Crystal  Space group  Case  Theory  Remark  Result  measured
ZrMoTi2Si4  Pmm2  -  DFT (PBE)  -  energy of formation -0.42 eV per atom  -
Te  Pm-3m  at p = 1 GPa  DFT (r2SCAN)  -  density of states within about 0.2 eV of the Fermi level 0.535 states/eV per atom; mean Fermi velocity 16.28 10⁵ m/s  -
TiTaRu2  P4/mmm  (110) biaxial strain, ε = +1%  optB88-vdW  -  density of states within about 0.2 eV of the Fermi level 0.784 states/eV per atom; mean Fermi velocity 3.552 10⁵ m/s  -
FeGaO2I2  -  atomically thin sheet  DFT (PBEsol)  doubtful  electron affinity 5.26 eV  -
CoCr2O4  F-43m  (111) biaxial strain, ε = -1.5%  DFT (PBE)  -  net moment 0.86 μB per atom  CoCr2O4 (Fd-3m): net moment 0.0114 μB/atom (the net moment of a conical spiral, on a single crystal)
ZrTa2WC4  Cmmm  -  WC  -  volume 11.2 Å³ per atom  -
Sr3SbCl3  Pm-3m  -  RPBE+D3  -  mean electron mass 0.42 electron masses  -
Li2FeCl4  Cmmm  -  PET-OMat-S (machine-learned potential)  -  energy of formation -1.50 eV per atom  -
W3TiS4Se4  P-6m2  -  DFT (PBEsol)  -  theoretical band gap 0.00 eV  -
ZnSiN2  P3m1  -  SevenNet-l3i5 (machine-learned potential)  -  elastic constant C44 66.93 GPa; Poisson's ratio (Hill average) 0.307; longitudinal speed of sound in a polycrystal 7.826 km/s; transverse speed of sound in a polycrystal 4.130 km/s; elastic Debye temperature 622.2 K  -
ordered Mg0.25Cd0.75S0.5Se0.5  Amm2  -  SevenNet-0 (machine-learned potential)  -  shear modulus (Hill average) 13.71 GPa; Young's modulus (Hill average) 37.44 GPa  -
galena (PbS)  Fm-3m  +2.4% uniaxial strain along [001]  DFT (r2SCAN)  -  volume 27.1 Å³ per atom  unstrained PbS (Fm-3m): volume 26.06 Å³/atom (250 K, diffraction)
HfVSe4  Pc  -  DFT (PBE)  doubtful: it includes the strain energy of another functional's geometry  energy of formation -0.80 eV per atom  -
CaMg2Bi2  P-3m1  (0001) biaxial strain, ε = -0.5%  DFT (PBEsol)  -  hole mass (harmonic mean over directions) 0.101 m_e; energy relative to the unstrained cell 0.441 meV/atom; mean in-plane stress, positive in tension -0.430 GPa  unstrained CaMg2Bi2 (P-3m1): hole mass 0.46 m_e (single crystal, density-of-states mass from room-temperature Seebeck and Hall data)
CoPd  R-3m  uniaxial [0001] strain of -1.5%  DFT (r2SCAN)  -  density of states within about 0.2 eV of the Fermi level 0.992 states/eV per atom; mean Fermi velocity 3.832 10⁵ m/s; spin polarisation near the Fermi level -75.29 %; largest spin moment on one atom 2.063 μB  unstrained CoPd (phase not stated): ordered moment 2 μB (for Co, neutron diffraction)
SnGe2N4  P21/m  (100) biaxial strain, ε = -1%  DFT (r2SCAN)  -  longest distance from N to its first shell of neighbours 2.048 Å; strain normal to the (100) plane 0.958 %  -